Calculations on MgBi2O6 (space group P42/mnm) with AM05 (remark: doubtful: the k-points may have missed a band edge, or a crossing of bands) yield a calculated band gap of 0.2 eV. In the lab, it shows an optical gap of 1.61 eV (diffuse reflectance).
With r2SCAN, we obtain for orthorhombic Cs3PO2S2 (space group Imm2, orthorhombic) a calculated band gap of 3.5 eV.
With TM, we obtain for BaWAs3 (space group C2/m) a calculated band gap of 0.0 eV.
Calculations on trigonal CsSnTlCl6 (space group P312, trigonal) with HSE12 yield a calculated band gap of 2.6 eV.
With HSE06, we obtain for tetragonal ZnGa2SnN4 (space group I-42m, tetragonal) a calculated band gap of 1.9 eV.
Calculations on rhombohedral RbBaSrO6I (space group R3, rhombohedral) (lattice fixed to that of CsBaSrO6I) with SCAN+rVV10 yield a calculated band gap of 2.7 eV.
With r2SCAN, we obtain for orthorhombic GeSi5C6 (space group Pmm2, orthorhombic) a calculated band gap of 1.6 eV.
Calculations on Sn4S5Te3 (space group P3m1) with LDA yield a calculated band gap of 0.0 eV.
Calculations on Hf3NbCN3 (space group Pmmm) (on the lattice of Hf3ZrCN3) with HSE06 yield a calculated band gap of 0.0 eV.
With PBEsol, we obtain for trigonal Hf2Co (space group P-3m1, trigonal) (lattice fixed to that of Hf2Ru) a calculated band gap of 0.0 eV. Experimentally, unstrained Hf2Co (E9_3, Fd-3m) has a band gap of 0 eV (a metal, no gap).
Calculations on beta-cuprous mercuric iodide (space group I-42m, tetragonal) (under uniaxial strain of +3% in the [001] direction, other dimensions fixed) with PBEsol+D3(BJ) yield a calculated band gap of 0.7 eV. In experiments on Cu2HgI4 (I-42m), the band gap is 1.96 eV (film, optical measurement).
With r2SCAN, we obtain for tetragonal Mo6IrAl (space group P4/mmm, tetragonal) a calculated band gap of 0.0 eV.